DFT results

[DFT-PBEsol] Mo2RuCuAl8 in Pmm2, +2% biaxial strain in the (001) plane, other dimensions held: electronic density of states near the Fermi level (within about 0.4 eV) = 0.485 states/eV per atom, strain energy = 13.35 meV per atom, mean in-plane normal stress in the tension-positive convention = 5.898 GPa
[DFT (r2SCAN)] anatase-type SnO2 in I41/amd, No. 141, +2.4% (001) biaxial strain: cell volume per atom = 13.9 A^3/atom [experiment: unstrained SnO2 (P42/mnm): volume 11.92 Å³/atom (diffraction)]
[rSCAN] CoCuSnBi in P3m1, No. 156, lattice fixed to that of AuCuSnBi: electronic density of states near the Fermi level (within about 0.2 eV) = 0.638 states/eV per atom, spin polarisation near the Fermi level = -35.27 %, largest atomic spin magnetic moment = 1.569 Bohr magnetons
[DFT-PBE] B2 AlNi in Pm-3m, No. 221, biaxially strained by +4.5% in the (111) plane, cell otherwise fixed: electronic density of states near the Fermi level (within about 0.2 eV) = 0.459 states/eV per atom, mean Fermi velocity ⟨v_F⟩ = 6.896 10⁵ m/s, strain energy = 52.75 meV per atom, mean in-plane normal stress in the tension-positive convention = 14.05 GPa
[DFT-PBEsol] InGa3Sb4 in Pm, No. 6 (remark: doubtful: it includes the strain energy of another functional's geometry): ΔH_f = -0.09 eV per atom
[WC] NaLaZr2O6 in Pmma, No. 51, Pmma configuration, 67% heteroatomic pairs: hole effective mass (harmonic mean over directions) = 1.826 m0
[GW (G₀W₀@PBEsol)] rock-salt LiCl in Fm-3m, No. 225: calculated direct gap E_g,dir = 9.003 eV [experiment: band gap 9.4 eV]
[DFT (r2SCAN)] thiospinel CuV2S4, biaxially strained by -3% in the (110) plane, cell otherwise fixed: net spin moment = 0.43 Bohr magnetons per atom
[DFT-PBEsol] ScTlS2 in P63/mmc, No. 194: static k value = 27.6
[DFT-PBEsol] FePtNi6 in Cmcm, No. 63, -0.75% (010) biaxial strain: d_max from Fe to its first coordination shell = 2.504 Å, perpendicular strain ε_⊥ along the (010) normal = 0.610 %
[GLLB-SC] ZnBi2Te4, sheet, +2.4% biaxial strain in its plane (remark: doubtful): electron effective mass = 0.27 m0
[MACE-MPA-0+D3(BJ) (machine-learned potential)] Hf2ZrSnS8 in I-42m: cell volume per atom = 20.2 A^3/atom
[DFT-PBE] Na3TaSe4 in I-43m, No. 217: calculated energy band gap = 1.65 eV
[PBE+D3] Sb2SSeTe in R3m, No. 160: stiffness matrix element C33 = 44.42 GPa, stiffness matrix element C44 = 27.96 GPa, Poisson's ratio (Voigt–Reuss–Hill average) = 0.238
[DFT-PBEsol] rock-salt HfC in Fm-3m, No. 225, under uniaxial strain of -1% in the [001] direction: cell volume per atom = 12.2 A^3/atom
[PET-OMat-S (machine-learned potential)] Cu3Au-type TiPt3: lowest zone-center optical phonon frequency (negative if imaginary) = 101.0 cm-1